compound  space group  case  method  volume [Å³ per atom]  observed
wurtzite ZnS  P63mc  +1.2% uniaxial strain along [11-20]  PET-MAD-S 1.6 (machine-learned potential)  19.7  unstrained ZnS (P63mc): volume 19.81 Å³/atom (diffraction)
ScHfPtPd  F-43m  -  r2SCAN  18.0  -
CsRbCaF4  I4mm  -  LDA  18.9  -
ordered EuS0.25Se0.5Te0.25  Cmmm  -  SevenNet-l3i5 (machine-learned potential)  29.5  -
TaNb5S6  P-31m  -  LDA  14.8  -
MnSb2  I4/mcm  -  rev-vdW-DF2  20.5  -
Ba2TeH2  P-3m1  at 8 GPa  vdW-DF3-opt2  24.4  -
ordered Mg0.5Zn0.5Se0.75Te0.25  C2  -  HSE06  26.3  -
Al2B3N5  I-4m2  at 4 GPa  PET-MAD-S 1.6 (machine-learned potential)  7.4  -
Rb2LiRhBr6  P-3m1  -  PET-OMAD-S (machine-learned potential)  29.5  -
GaAl2As3  P3m1  (10-10) plane strained biaxially by -1%  r2SCAN  22.5  -
Cr3IrN  Pm-3m  -  PBEsol  10.7  -
ordered Zr0.5Ti0.5Se0.75S1.25  Cm  -  r2SCAN+D3(BJ)  22.0  -
ordered Ba0.25Sr0.75ZnO2  Pm  -  r2SCAN  14.2  -
PtTe2  Pa-3  -  LDA  23.2  PtTe2 (P-3m1): volume 24.43 Å³/atom (diffraction)
Cs2ZrF6  P-3m1  -  PBEsol  19.4  volume 19.81 Å³/atom (diffraction)
Ti6CSb  R-3  -  MACE-MPA-0 (machine-learned potential)  16.1  -
Zr3O4  I4/mmm  -  PBEsol  12.1  -
RbScGeBr5Cl  P1  -  r2SCAN  35.7  -
ordered Mg0.25Hg0.25Zn0.25Cd0.25Te  Cm  -  PBEsol  32.4  -
Ti2WSi6  C222  -  SevenNet-0 (machine-learned potential)  14.0  -
TlCu3S2  C2/m  -  r2SCAN0  18.3  -
Nb2W2C3  R3m  -  r2SCAN+rVV10+SOC  11.7  -
ordered Si0.3Ge0.7  R3m  (0001) plane strained biaxially by +2%  r2SCAN  22.7  -
ZrSiSb2  Amm2  -  PBEsol  21.6  -
CsCl-type CoAl  -  (111) plane strained biaxially by +1%  MS2  11.5  -
NbVB2  Amm2  -  vdW-DF3-opt1  10.2  -
Pt3C  R-3c  -  MS-B86bl  13.2  -
Cu2Sc2SO3  Cm  -  PBEsol  13.2  -
MnRuNiAl  F-43m  under uniaxial strain of +1.5% in the [001] direction  r2SCAN  12.7  -
hcp Al  P63/mmc  -  PBEsol  16.3  Al (Fm-3m): volume 16.60 Å³/atom (diffraction)
Er3InN  Pm-3m  -  HSE06  21.5  volume 21.25 Å³/atom (diffraction)